{"formula": "WAu4", "sg": "I4/m", "xc": "DFT-r2SCAN", "lattice parameter along the a axis [Å]": 6.383, "unit-cell parameter c [Å]": 4.172, "mass per unit volume [g/cm3]": 18.99, "mean NN distance [Å]": 2.829}
{"formula": "Co2Pb5", "sg": "R-3m", "case": "in the unit cell of Pt2Pb5", "xc": "MACE-MPA-0 (machine-learned potential)", "c11 [GPa]": 39.09, "c12 [GPa]": 17.98, "c13 [GPa]": 25.64, "c33 [GPa]": 18.55, "c44 [GPa]": 19.04}
{"formula": "rock-salt SnTe", "sg": "Fm-3m", "case": "+1% uniaxial strain along [111]", "xc": "DFT-r2SCAN", "atomic volume [Å³/atom]": 32.5, "observed": "unstrained SnTe (Fm-3m): volume = 31.55 Å³/atom (diffraction)"}
{"formula": "TaMn2Ga", "sg": "P4/mmm", "case": "+3.6% biaxial strain in the (001) plane", "xc": "rMS-RPBEl", "total magnetic moment per atom [μ_B/atom]": 0.49}
{"formula": "Ti2NbMoS8", "sg": "Pmm2", "case": "uniaxially strained by +1% along [100]", "xc": "optB88-vdW", "N(E) within ~0.4 eV of E_F [states/eV per atom]": 0.507}
{"formula": "PtZr3S6Se2", "sg": "R-3m", "xc": "DFT-PBEsol", "formation energy [eV atom⁻¹]": -1.13}
{"formula": "bismuth iridate pyrochlore", "case": "(111) biaxial strain, ε = -1.5%", "xc": "DFT-PBEsol", "N(E) within ~0.4 eV of E_F [states/eV per atom]": 0.332, "energy relative to the unstrained structure [meV atom⁻¹]": 6.366, "half-trace of the in-plane stress tensor (compression negative) [GPa]": -5.320}
{"formula": "Ga2PSb", "sg": "P3m1", "case": "P3m1 configuration, 38% heteroatomic pairs", "xc": "DFT-HSE06", "remark": "doubtful: it includes the strain energy of another functional's geometry", "energy per atom referenced to the P3m1-ordered phase with 25% unlike pairs [meV atom⁻¹]": 1.723}
{"formula": "manganese aluminum germanide", "sg": "Pmmn", "case": "90-degree spiral spin configuration", "xc": "HISS", "remark": "doubtful: it includes the strain energy of another functional's geometry", "energy relative to the ferromagnetically initialized state [meV per Mn atom]": 143.6}
{"formula": "Pt3Mn4", "sg": "R3", "xc": "r²SCAN+rVV10", "remark": "not the ground state", "atomic volume [Å³/atom]": 15.0}
{"formula": "TaS2", "sg": "R-3m", "case": "at 6 GPa", "xc": "rev-vdW-DF2", "N(E) within ~0.2 eV of E_F [states/eV per atom]": 0.460, "avg. Fermi velocity v_F [10⁵ m/s]": 5.681}
{"formula": "NbRu5Al4", "sg": "P4/mmm", "case": "at 1.5 GPa", "xc": "MS-B86bl", "calculated electronic band gap [eV]": 0.00}
{"formula": "Sc2CrAu9", "sg": "P4/mmm", "xc": "vdW-DF2", "remark": "doubtful: it includes the strain energy of another functional's geometry", "formation energy [eV atom⁻¹]": -0.20}
{"formula": "MgCdSeTe", "sg": "R3m", "xc": "DFT-PBEsol", "remark": "doubtful", "static dielectric constant ε_0": 9.4}
{"formula": "MoB3", "sg": "R-3m", "xc": "DFT-HSE06", "remark": "doubtful: it includes the strain energy of another functional's geometry", "formation energy [eV atom⁻¹]": -0.31}
{"formula": "Ti3Ir2PdZnIn2", "sg": "Amm2", "xc": "DFT (LDA)", "remark": "doubtful: it includes the strain energy of another functional's geometry", "formation energy [eV atom⁻¹]": -0.54}
{"formula": "InAlPSb", "sg": "Pmmm", "xc": "WC", "N(E) within ~0.2 eV of E_F [states/eV per atom]": 0.502}
{"formula": "ZnSe", "sg": "Fm-3m", "xc": "rMS-RPBEl", "remark": "doubtful: it includes the strain energy of another functional's geometry", "formation energy [eV atom⁻¹]": -0.28, "observed": "ZnSe (cubic, F-43m): formation enthalpy = -168 kJ/mol"}
{"formula": "Pb4SnS5", "sg": "R-3m", "xc": "DFT-r2SCAN", "atomic volume [Å³/atom]": 26.2}
{"formula": "BaSrIr2O6", "sg": "P3m1", "xc": "mBEEF", "formation energy [eV atom⁻¹]": -1.76}
{"formula": "Pt10PbSi", "sg": "Pmmm", "xc": "HISS", "atomic volume [Å³/atom]": 15.4}
{"formula": "AgNaVF6", "sg": "F-43m", "xc": "PET-OMat-S (machine-learned potential)", "remark": "without LO-TO splitting", "highest optical phonon frequency at Γ [cm-1]": 562}
{"formula": "Mn2Co4AlSn", "sg": "R-3m", "case": "in the unit cell of Mn2Co4AlGe", "xc": "DFT-r2SCAN", "B_0 [GPa]": 259}
{"formula": "MgAg2SiSe4", "sg": "I-42m", "xc": "DFT-r2SCAN", "B_0 [GPa]": 54}